First-principles data

Ti2SnO6 (Ima2)
functional: DFT-r2SCAN
remark: without LO-TO splitting
highest optical phonon frequency at Γ: 973 cm⁻¹

Ga (No. 63), pressurized to 9 GPa
functional: DFT-r2SCAN
remark: without LO-TO splitting
highest optical phonon frequency at Γ: 232 cm⁻¹
lab value: Ga (Cmce) at ambient pressure: highest zone-centre phonon = 246 cm⁻¹ (Raman scattering)

LaSF (No. 194)
functional: DFT-PBEsol
remark: without LO-TO splitting
highest optical phonon frequency at Γ: 334 cm⁻¹

HgIn2Se2Te2 (No. 5)
functional: DFT-r2SCAN
remark: without LO-TO splitting
highest optical phonon frequency at Γ: 199 cm⁻¹

PtTa2S3Se3 (P3m1)
functional: rVV10
remark: without LO-TO splitting
highest optical phonon frequency at Γ: 331 cm⁻¹

NbAuLi (No. 67), pressurized to 3 GPa
functional: DFT-r2SCAN
remark: without LO-TO splitting
highest optical phonon frequency at Γ: 411 cm⁻¹

ordered In0.25Ga0.75P (No. 156), -3.6% (10-10) biaxial strain, out-of-plane dimension fixed
functional: DFT-r2SCAN
remark: without LO-TO splitting
highest optical phonon frequency at Γ: 423 cm⁻¹

L10 VPt
functional: DFT (LDA)
remark: without LO-TO splitting
highest optical phonon frequency at Γ: 234 cm⁻¹